DFT results

* Y₅AuTe₄, (001) thin film, ~9 Å thick, indexed on the ordered crystal's axes, outermost Y replaced by Sc: hybrid DFT (HSE06) calculated Eg 0.00 eV
* RbAgInCl6 (space group C2): MS0 average DOS within approximately ±0.2 eV of the Fermi level 0.607 states/eV per atom
* PtCu(001) (space group I4₁/amd), 3.8 Å slab: PET-OMat-S (machine-learned potential) specific surface energy 1.78 J/m²
* ZrOsFeSn (space group P-43m): PET-OMat-S (machine-learned potential) Poisson's ratio (Hill) 0.279, longitudinal wave velocity of the polycrystalline aggregate 5.093 km/s, isotropic aggregate VS 2.820 km/s, Debye temperature derived from elastic moduli 368.9 K
* Sc₅Al₃(100) (space group I4/mmm), 8.7 Å slab: DFT-LDA average DOS within approximately ±0.2 eV of the Fermi level 1.357 states/eV per atom
* PbFCl-type europium oxychloride, neutral point defect v_Eu, 24 atoms/cell: DFT (PBEsol) mean radial shift ⟨Δr⟩ of the defect's first neighbours (negative if inward) 0.205 angstrom, largest displacement of a host atom 0.206 angstrom
* nickel(III) phosphate (space group I4₁md): TPSS calculated Eg 0.46 eV
* Ba₄SiCl₄ (space group C2/m): r2SCAN+D3(BJ)-ATM formation energy -2.11 eV/atom
* AgCuIn2S4 (space group I-42m), (100) surface, 5.6 Å film: DFT (r2SCAN) CBM depth below vacuum 4.51 eV
* Cu₂ZnCdGa₂S₆ (space group P1): DFT-LDA me* 0.09 m_e
* Cu₂ZnGeTe₄ (space group I-4), point defect Fe_Ge, 1 in every 4 substituted: HISS calculated maximum bandgap in the neighbourhood of the Fermi energy 0.501 eV, cell spin magnetic moment 4 μB, maximum local spin moment 3.834 μB
* InAl4N5 (space group I-4), (100) surface, 3.5 Å film: DFT (PBEsol) calculated Eg 0.35 eV [experiment: Al0.8In0.2N (alloy, P63mc): band gap = 4.24 eV (film, along c, 300 K, spectroscopic ellipsometry)]
* HfZrN₂ (space group Pmmn), neutral point defect v_N, 32 atoms/cell: vdW-DF2 average DOS within approximately ±0.4 eV of the Fermi level 0.314 states/eV per atom
* silver indium telluride (space group P-4m2), neutral point defect v_Te, 32 atoms per supercell, pure elements as reference: AM05 (remark: doubtful: it includes the strain energy of another functional's geometry) formation enthalpy 1.94 eV
* Ti₂Nb₂CN₃(110) (space group P4mm), 4.3 Å slab: DFT (PBEsol) specific surface energy 1.54 J/m²
* BaCu2O2 (space group I41/amd), Cd substituting for Cu, 1 in 12: optB86b-vdW cell spin magnetic moment 0.904 μB, maximum local spin moment 0.137 μB
* Ti₂PdNi₂ (space group P4/mbm): DFT (r2SCAN) calculated Eg 0.00 eV
* Pb₂CGe(11-20) (space group R3m), 6.1 Å slab: DFT (PBEsol) nearest-neighbor distance averaged over all atoms 2.185 angstrom, film thickness measured between the outermost atomic centers 5.427 angstrom, minimum nearest-neighbour distance 1.307 angstrom
* Rh₂CuAgAl₈ (space group P-1), neutral point defect Oᵢ, 24 atoms/cell: DFT (r2SCAN) largest displacement of a host atom 0.378 angstrom
* Ni₁₀InSn₅ (space group Immm): PET-OMat-S (machine-learned potential) average volume per atom 14.4 Å3/atom
* LaPdGa₂Al₄ (space group P4/mmm): DFT (PBEsol) average volume per atom 18.6 Å3/atom
* IrAuSn₄, (101) thin film, film thickness ~11 Å, {111}-oriented with respect to the parent cubic axes: DFT (r2SCAN) average DOS within approximately ±0.2 eV of the Fermi level 0.377 states/eV per atom
* YRhAl₅ (space group P4/mmm): DFT-LDA elastic stiffness constant C33 212.1 GPa, elastic stiffness constant C44 72.17 GPa, Poisson's ratio (Hill) 0.231
* Nb₂Fe (space group I4/mmm): PET-OMat-S (machine-learned potential) average volume per atom 15.9 Å3/atom